Calculated properties

formula, symmetry, system, observed, theory, remark, result
ZrTi₄N₅(001) surface, I4/m, t_film = 8.7 Å, -, DFT (PBEsol), -, work function 2.8 eV
zinc-blende GaP(110) surface, F4̄3m, t_film = 9.6 Å, ionisation energy 6.01 eV ((110) face), PBE+D3(BJ), -, ionization energy 5.3 eV
AuFeTe₂, P3̄m1, -, -, DFT (PBEsol), doubtful, volume 20 Å³ per atom
SnSSe, P2₁/m, "freestanding sheet, 2 monolayers", -, PBE+D3(BJ), -, hole mass (harmonic mean over directions) 0.429 m_e
Sb₂SeTe₂, -, "substitutional As on the Se site (AsSe) (6-fold site) in a sheet, 1 of 4 replaced", -, DFT (PBEsol), -, calculated widest gap near the Fermi level 0.489 eV; calculated gap between filled and empty levels 0.000 eV
NaAgPdH₄, I4̄m2, -, -, DFT (PBEsol), -, highest zone-centre vibration of the computed cell 1840 cm⁻¹
Li₂PtOsO₆, R3̄, "substitutional Ta on the Os site (TaOs), 1 of 4 replaced", -, DFT (PBE), doubtful, substitution energy -6.1 eV
TaMo₂CuAl₇, Cm, "neutral Al monovacancy (VAl) (next to 7 Al, 3 Mo and 2 Ta), supercell of 33 atoms", -, DFT (PBEsol), -, mean outward shift of the defect site's first shell of neighbours -0.044 Å; largest shift of a host atom 0.179 Å
MgPb₃Se₄, R3̄m, -, -, DFT (r2SCAN), -, lattice constant a 4.231 Å; lattice constant c 42.11 Å
ScHf₅(101̄0) surface, P6̄2m, t_film = 4.8 Å, -, DFT (r2SCAN), -, work function 3.4 eV
MgZnSe₂, P3m1, "neutral native Zn interstitial (Znᵢ), 36-atom cell, chemical potentials of the pure elements", -, PET-OMat-S+D3(BJ) (machine-learned potential), -, formation energy 2.0 eV
Pb₄SnSe₄Te, Cm, -, -, DFT (PBEsol), -, lattice constant a 7.520 Å; lattice constant b 4.341 Å; lattice constant c 17.90 Å
HfZrSi2, P21/m, "(010) surface, 7.6 Å film", -, RPBE, doubtful: it includes the strain energy of another functional's geometry, surface energy 1.7 J/m²
Pb₂SSe, R3̄m, "neutral Se on the Pb site (SePb), supercell of 28 atoms", "undoped PbS0.5Se0.5 (alloy, Fm-3m): band gap 0.33 eV (300 K)", hybrid DFT (HSE06), -, calculated widest gap near the Fermi level 1.136 eV; calculated gap between filled and empty levels 1.136 eV
Sc₂In₂AlN₅(010) surface, Imm2, t_film = 4.5 Å, -, DFT (PBEsol), -, mean distance to the nearest neighbour 2.160 Å; distance between the film's outermost nuclei 2.615 Å; shortest distance between two atoms 2.010 Å
calcite-type InBO₃, R3̄c, "substitutional N on the O site (NO), 1 of 24 replaced", -, DFT-LDA, -, net spin moment of the cell 1 μB; largest spin moment on one atom 0.877 μB
TaNbSe₂Te₂, P6̄m2, -, -, DFT (PBE), doubtful, density of states within about 0.4 eV of the Fermi level 0.788 states/eV per atom
cubic CdF₂, -, -, "formation enthalpy -700 kJ/mol (298 K, thermochemical tables)", LAK, doubtful: it includes the strain energy of another functional's geometry, formation energy -2.7 eV per atom
Ti2Mo2CN, I-4m2, "neutral Mo interstitial, 30-atom cell", -, DFT (PBE), -, largest shift of a host atom 2.432 Å
TiNbO₄, I4̄m2, -, -, DFT (PBEsol), -, density of states within about 0.2 eV of the Fermi level 0.586 states/eV per atom; spin polarisation near the Fermi level 53.90 %; largest spin moment on one atom 0.384 μB
SnSi₂Ge₃, P3m1, -, -, DFT (PBEsol), -, volume 24 Å³ per atom
orthorhombic CdP₂(010) surface, -, t_film = 5.5 Å, "bulk CdP2 (P43212): band gap 2.02 eV (single crystal, 293 K)", HSE06@PBE, -, calculated band gap 1.5 eV
BaSi₂(112̄0) surface, P6/mmm, t_film = 6.2 Å, -, PW91, -, density of states within about 0.2 eV of the Fermi level 0.450 states/eV per atom
zinc-blende AlN(110) surface, -, t_film = 6.2 Å, -, DFT-LDA, doubtful: it includes the strain energy of another functional's geometry, surface energy 2.5 J/m²